Computed values

Task: estimate the hybrid DFT (HSE06) result for ordered Hf0.5Zr0.5O2 in Pc, monoclinic.
Answer: theoretical lowest direct band-gap energy E_dir 5.538 eV

Task: estimate the hybrid DFT (HSE06) result for CuPdAs in F-43m, cubic.
Answer: bulk elastic modulus 120 GPa

Q: What does MACE-MPA-0 (machine-learned potential) give for NiSn4 in I4/mmm (+2.4% biaxial strain in the (001) plane) (remark: without LO-TO splitting)?
A: The highest-frequency Γ mode without LO–TO splitting is 157 cm-1.

Q: What does DFT (r2SCAN) give for ordered Sn0.25Si0.75 in Pmmn, orthorhombic (-1.5% strain applied along the [010] axis)?
A: The cell volume per atom is 23 Å^3/atom.

Q: What does DFT (LDA) give for ordered In0.5Al0.25Ga0.25S in Cm, monoclinic?
A: The cell volume per atom is 22 Å^3/atom.

Task: estimate the DFT (r2SCAN) result for FrRbTiCl6 in F-43m, cubic.
Answer: lowest zone-center optical phonon frequency (negative if imaginary) 43.98 cm-1, direction-averaged optical dielectric constant 3.018, n∞ (orientational average) 1.737 and birefringence Δn (ne − no) 0.000

Measurements on GeO2 (phase not stated) find a density of 4.28 g/cm³.
Q: What does hybrid DFT (HSE06) give for GeO2 in Ama2?
A: The lattice constant a is 8.648 Å, the b lattice parameter is 9.063 Å, the unit-cell parameter c is 5.138 Å, the D_calc is 3.451 g/cm³ and the average nearest-neighbor distance ⟨dNN⟩ is 1.738 Å.

Experiment gives Rb0.5Li0.5Br (Cmcm) a volume of 31.56 Å³/atom (diffraction).
Q: What does r2SCAN0+SOC give for ordered Rb0.5Li0.5Br in R-3m, rhombohedral?
A: The cell volume per atom is 30 Å^3/atom.

Task: estimate the B3LYP result for Cd3Se2Te in Imm2, orthorhombic (remark: without LO-TO splitting).
Answer: highest-frequency Γ mode without LO–TO splitting 172 cm-1

Task: estimate the DFT (r2SCAN) result for ordered Ga0.25Al0.75Sb in Pmm2, orthorhombic.
Answer: static εr 13

Task: estimate the DFT (PBEsol) result for ordered Ti3In0.5Ga0.5 in P-6m2, hexagonal.
Answer: elastic stiffness c33 238.9 GPa, elastic stiffness c44 46.75 GPa, Poisson's ratio (Voigt–Reuss–Hill average) 0.318, longitudinal wave velocity of the polycrystalline aggregate 5.683 km s⁻¹, isotropic aggregate VS 2.936 km s⁻¹ and elastic Debye temperature θD 383.5 K

Task: estimate the PET-MAD-S 1.6 (machine-learned potential) result for Sr2MgGa7 in C222, orthorhombic.
Answer: bulk elastic modulus 49 GPa

Task: estimate the hybrid DFT (HSE06) result for InGa2P2Bi in Cm.
Answer: theoretical band gap 0.3 eV

Task: estimate the DFT (PBEsol) result for rutile VO2 in P42/mnm.
Answer: DOS within ~0.2 eV of EF 0.502 states/eV per atom, near-EF spin polarization 81.86 % and maximum local spin moment 0.860 μ_B

Q: What does PET-OMat-S (machine-learned potential) give for CrTiWN3 in P3m1, trigonal?
A: The lowest zone-center optical phonon frequency (negative if imaginary) is 106.0 cm-1.

Q: What does r2SCAN+D4 give for Cs2AgAs in Cmcm, orthorhombic?
A: The lowest zone-center optical phonon frequency (negative if imaginary) is 38.47 cm-1, the direction-averaged optical dielectric constant is 6.231 and the n∞ (orientational average) is 2.496.